{"compound": "Zr2TiWSi4", "space_group": "Pm", "method": "MACE-MPA-0 (machine-learned potential)", "remark": "without LO-TO splitting", "highest zone-center phonon [cm⁻¹]": 381}
{"compound": "In2Sb2Al3As7", "space_group": "R3m", "method": "PET-OMat-S (machine-learned potential)", "remark": "without LO-TO splitting", "highest zone-center phonon [cm⁻¹]": 325}
{"compound": "Mn6PdPt3Ni4", "space_group": "P1", "method": "PET-OMat-S (machine-learned potential)", "remark": "not the ground state; without LO-TO splitting", "highest zone-center phonon [cm⁻¹]": 266}
{"compound": "Ag2CuSbTe4", "space_group": "I-4", "method": "PET-MAD-S 1.6 (machine-learned potential)", "remark": "without LO-TO splitting", "highest zone-center phonon [cm⁻¹]": 174}
{"compound": "cinnabar-type HgSe", "system": "under 0.5 GPa", "method": "r²SCAN+D3(BJ)", "remark": "without LO-TO splitting", "highest zone-center phonon [cm⁻¹]": 220, "lab value": "HgSe (F-43m) at ambient pressure: highest zone-centre phonon = 132 cm⁻¹ (far-infrared reflectivity)"}
{"compound": "CO2", "space_group": "Pbcn", "system": "biaxially strained by -1.5% in the (100) plane", "method": "HSE06+D3", "remark": "without LO-TO splitting", "highest zone-center phonon [cm⁻¹]": 2466, "lab value": "CO2 (alpha-CO2 (cubic), Pa-3): highest zone-centre phonon = 2344 cm⁻¹ (film, 65 K, infrared transmission spectroscopy)"}
{"compound": "BaYLiS3", "space_group": "P21/m", "method": "MACE-MPA-0 (machine-learned potential)", "remark": "without LO-TO splitting", "highest zone-center phonon [cm⁻¹]": 401}
{"compound": "Ga6AlN3As4", "space_group": "Imm2", "method": "PET-MAD-S 1.6 (machine-learned potential)", "remark": "without LO-TO splitting", "highest zone-center phonon [cm⁻¹]": 518}
{"compound": "ScMnPt2", "space_group": "P4/mmm", "method": "PBEsol", "remark": "without LO-TO splitting", "highest zone-center phonon [cm⁻¹]": 266}
{"compound": "Mn3CoIn4", "space_group": "P4/mmm", "method": "MACE-MPA-0 (machine-learned potential)", "remark": "without LO-TO splitting", "highest zone-center phonon [cm⁻¹]": 175}
{"compound": "Mg2Sc2Co", "space_group": "I4/mmm", "method": "PET-OMat-S (machine-learned potential)", "remark": "without LO-TO splitting", "highest zone-center phonon [cm⁻¹]": 268}
{"compound": "MnZn4Cd2", "space_group": "I4/mmm", "method": "PBEsol", "remark": "not the ground state; without LO-TO splitting", "highest zone-center phonon [cm⁻¹]": 247}
{"compound": "C8H6F3NO", "space_group": "P-1", "system": "under 1.5 GPa", "method": "PET-OMat-S+D3(BJ) (machine-learned potential)", "remark": "without LO-TO splitting", "highest zone-center phonon [cm⁻¹]": 3339}
{"compound": "Sc4FeZn", "space_group": "P4/mmm", "method": "PBEsol", "remark": "without LO-TO splitting", "highest zone-center phonon [cm⁻¹]": 286}
{"compound": "Ir3AgCu2Al2", "space_group": "Pmmm", "method": "PBEsol", "remark": "without LO-TO splitting", "highest zone-center phonon [cm⁻¹]": 379}
{"compound": "Fe2Pd8Pt", "space_group": "C2/m", "method": "EAM (force field)", "remark": "without LO-TO splitting", "highest zone-center phonon [cm⁻¹]": 219}
{"compound": "PtCuPTe2", "space_group": "Cmc21", "method": "PBEsol", "remark": "without LO-TO splitting", "highest zone-center phonon [cm⁻¹]": 351}
{"compound": "C6H2F4O2", "space_group": "P21/c", "system": "biaxially strained by +2% in the (010) plane", "method": "rVV10", "remark": "without LO-TO splitting", "highest zone-center phonon [cm⁻¹]": 3300}
{"compound": "ordered LiVSe1.5S0.5", "space_group": "P3m1", "method": "r²SCAN", "remark": "without LO-TO splitting", "highest zone-center phonon [cm⁻¹]": 424}
{"compound": "Pb2OPo", "space_group": "P4/nmm", "method": "BEEF-vdW", "remark": "without LO-TO splitting", "highest zone-center phonon [cm⁻¹]": 345}
{"compound": "ordered MgSnP1.5As0.5", "space_group": "C2", "method": "PBEsol", "remark": "without LO-TO splitting", "highest zone-center phonon [cm⁻¹]": 353}
{"compound": "Hf2Ta5", "space_group": "I4/mmm", "method": "MACE-MPA-0 (machine-learned potential)", "remark": "without LO-TO splitting", "highest zone-center phonon [cm⁻¹]": 143}
{"compound": "KHgBr3", "space_group": "Pm-3m", "method": "HSE12s", "remark": "without LO-TO splitting", "highest zone-center phonon [cm⁻¹]": 141}
{"compound": "ordered Ba0.5Ca0.5SnO3", "space_group": "R32", "method": "SevenNet-l3i5 (machine-learned potential)", "remark": "without LO-TO splitting", "highest zone-center phonon [cm⁻¹]": 693}
{"compound": "Sr4Al5Si", "space_group": "Amm2", "method": "PBEsol", "remark": "without LO-TO splitting", "highest zone-center phonon [cm⁻¹]": 370}
{"compound": "CoMn2TaO6", "space_group": "P1", "method": "SevenNet-0 (machine-learned potential)", "remark": "without LO-TO splitting", "highest zone-center phonon [cm⁻¹]": 692}
{"compound": "SrPbCl6", "space_group": "R-3m", "method": "rVV10", "remark": "without LO-TO splitting", "highest zone-center phonon [cm⁻¹]": 258}
{"compound": "Cd5Be2STe6", "space_group": "Cm", "method": "PET-OMat-S+D3(BJ) (machine-learned potential)", "remark": "without LO-TO splitting", "highest zone-center phonon [cm⁻¹]": 539}
{"compound": "Ni8AuPdSn2", "space_group": "P3m1", "method": "MACE-MPA-0 (machine-learned potential)", "remark": "without LO-TO splitting", "highest zone-center phonon [cm⁻¹]": 214}
{"compound": "PbCdTe2", "space_group": "R3m", "method": "PBEsol", "remark": "without LO-TO splitting", "highest zone-center phonon [cm⁻¹]": 142}
{"compound": "RuPdSb", "space_group": "F-43m", "method": "PBEsol", "remark": "without LO-TO splitting", "highest zone-center phonon [cm⁻¹]": 230}
{"compound": "PuCoC2", "space_group": "Amm2", "method": "CHGNet 0.3.0 (machine-learned potential)", "remark": "without LO-TO splitting", "highest zone-center phonon [cm⁻¹]": 1139}